Computed values

* tetragonal ordered In0.25Al0.75P (I-42m, no. 121): PET-OMAD-S (machine-learned potential) cell volume per atom 21.6 Å³ per atom
* tetragonal TiSb2 (I4/mcm, no. 140): PBEsol ΔH_f -0.47 eV/atom
* GaScAl2N4 (R-3m): PET-OMAD-S (machine-learned potential) B_0 232 GPa
* rhombohedral ordered Mg0.5Zn0.5Se (R-3m, no. 166), shear strain of +2.25% between the [11-20] and [0001] directions: GLLB-SC (remark: doubtful) hole eff. mass (directional harmonic avg.) 0.571 mₑ
* orthorhombic InI (Cmcm, no. 63), under 3 GPa: PBEsol calculated band-gap energy 0.46 eV
* face-centered cubic Pd, -3% biaxial strain parallel to (001), zero out-of-plane strain: PBEsol electron-phonon resistivity at 300 K 6.4 micro-ohm cm; vs expt.: unstrained Pd (Fm-3m): resistivity 11 μΩ cm (293 K)
* tetragonal ordered AlAs0.75Sb0.25 (I-42m, no. 121): GFN1-xTB (tight binding) minimum optical phonon frequency ω_min at the Γ point (imaginary modes negative) 22.91 cm-1
* rhombohedral Al2ScInN4 (R-3m, no. 166), cell parameters taken from YScAl2N4: PBEsol (remark: without LO-TO splitting) maximum zone-center phonon frequency (no LO-TO splitting) 686 cm-1
* Al (Fm-3m): LDA near-Fermi-level density of states (DOS, window half-width ≈ 0.2 eV) 0.379 states/eV per atom, mean magnitude of the group velocity on the Fermi surface 15.00 10⁵ m/s
* AlB2-type NbB2: PBEsol (remark: doubtful) phonon-induced electrical resistivity parallel to the basal plane at room temperature 8.598 micro-ohm cm, phonon-induced electrical resistivity in the c direction at room temperature 8.376 micro-ohm cm, dimensionless electron–phonon coupling λ_el-ph 0.685; vs expt.: resistivity 32 μΩ cm (300 K), resistivity 12 μΩ cm (293 K), electron–phonon coupling constant 0.36 (polycrystal, by McMillan's formula, McMillan formula from calorimetric Tc and Debye temperature)
* α-LaC2, under 4 GPa: PBEsol cell volume per atom 15.9 Å³ per atom; vs expt.: LaC2 (I4/mmm) at ambient pressure: volume 16.95 Å³/atom (diffraction)
* bcc Cr, under 6 GPa: PBEsol B_0 310 GPa; vs expt.: Cr (cubic, Im-3m) at ambient pressure: bulk modulus 161.87 GPa (298 K)
* 3C-SiC, -1.2% axial strain in the [110] direction: PBEsol hole eff. mass (directional harmonic avg.) 0.498 mₑ, E_strained − E_unstrained 2.416 meV atom⁻¹, stress along the uniaxial loading direction (positive for tension) -5.628 GPa; vs expt.: unstrained SiC (3C, F-43m): hole mass 0.45 m_e
* NiSi3P4 (I-42m), +2% biaxial strain in the (001) plane, other dimensions held: LDA E_strained − E_unstrained 10.37 meV atom⁻¹, average in-plane stress (σ_xx + σ_yy)/2 (tensile > 0) 4.728 GPa
* cubic AuCs (Pm-3m, no. 221), (110) biaxial strain, ε = +1.2%: PBEsol on HSE06 bands + spin-orbit coupling one-third of the trace of the electron mobility tensor at room temperature 156.2 cm²/Vs, electron mobility at room temperature averaged over directions in the strained plane 156.2 cm²/Vs, electron mobility μ_e normal to the strain plane at room temperature 156.1 cm²/Vs, hole mobility at room temperature averaged over x, y and z 335.7 cm²/Vs, hole mobility at room temperature averaged over directions in the strained plane 330.1 cm²/Vs, hole drift mobility perpendicular to the plane of strain (T = 300 K) 346.8 cm²/Vs
* ε-TiH2 (I4/mmm), at 5 GPa: PBE product of resistivity and electron mean free path in the ab plane 16.20 10⁻¹⁶ Ω m², ρλ figure of merit for c-axis transport 14.12 10⁻¹⁶ Ω m²